Calculated properties

Formula; Symmetry; System; Functional; Remark; Result; expt.
10H-ZnS; P63mc; -; PBE; -; formation energy -0.92 eV/atom; ZnS (β, F-43m): formation enthalpy -203 kJ/mol
HgZnMgTe3; Imm2, no. 44; biaxial ε_∥ = +2%, (001) plane; SCAN; -; mean electron effective mass 0.08 m_e; -
Ir2CuMnLaAs12; P-1, no. 2; -; SevenNet-0 (machine-learned potential); -; formation energy -0.43 eV/atom; -
CsF; -; nanosheet; r2SCAN; -; mean electron effective mass 0.86 m_e; -
HgRu3C; Pm-3m, no. 221; -2% uniaxial strain parallel to [110]; PBE; -; "density of states within about 0.2 eV of the Fermi level 1.282 states/eV per atom; energy relative to the unstrained cell 4.299 meV/atom; uniaxial stress, positive in tension -5.266 GPa"; -
TiZrPb2O6; P4/mmm, no. 123; -; PBE; -; computed smallest direct gap 2.218 eV; -
ScGe2SbTe5; P3m1, no. 156; biaxial ε_∥ = +2.4%, (0001) plane; rev-vdW-DF2; -; "lattice constant a 4.315 Å; lattice constant c 16.73 Å; density 5.847 g/cm³; mean distance to the nearest neighbour 2.957 Å; shortest distance from Ge to its first shell of neighbours 2.937 Å; longest distance from Ge to its first shell of neighbours 3.132 Å"; -
LaRbF4; R-3m, no. 166; biaxial ε_∥ = -0.8%, (0001) plane; MACE-MPA-0+D3(BJ) (machine-learned potential); -; volume 19.2 Å³/atom; unstrained LaRbF4 (Pnma): volume 16.84 Å³/atom (295 K, diffraction)
PbBr2; -; nanosheet; r2SCAN; -; electron affinity 4.10 eV; -
BAl2N3; P3m1, no. 156; -; WC; -; computed band gap 2.99 eV; -
Sn2Si3Ge5; I-4m2, no. 119; (001)-plane biaxial strain: +2.4%, cell clamped out of plane; HSE06; -; computed smallest direct gap 0.610 eV; -
ZrNiAuIn; P4mm; -; PET-OMat-S (machine-learned potential); -; "elastic constant C11 120.8 GPa; elastic constant C12 77.88 GPa; elastic constant C13 71.62 GPa; elastic constant C33 135.6 GPa; elastic constant C44 -2.80 GPa"; -
Cd3Ca2As3; P4mm, no. 99; -; PBEsol; doubtful; density of states within about 0.2 eV of the Fermi level 0.359 states/eV per atom; -
BiHgS2; P3m1, no. 156; same cell size and shape as InBiS2; PBEsol; -; "density of states within about 0.2 eV of the Fermi level 0.576 states/eV per atom; mean Fermi velocity 2.706 10⁵ m/s"; -
PdPtSi2; P21/m, no. 11; biaxial ε_∥ = -3%, (010) plane; PBE; -; density of states within about 0.2 eV of the Fermi level 0.208 states/eV per atom; -
H2CdO2; P-3m1, no. 164; (0001)-plane biaxial strain: -2.4%, cell clamped out of plane; PBE+D3(BJ); -; "energy relative to the unstrained cell 6.875 meV/atom; mean in-plane stress, positive in tension -4.273 GPa"; -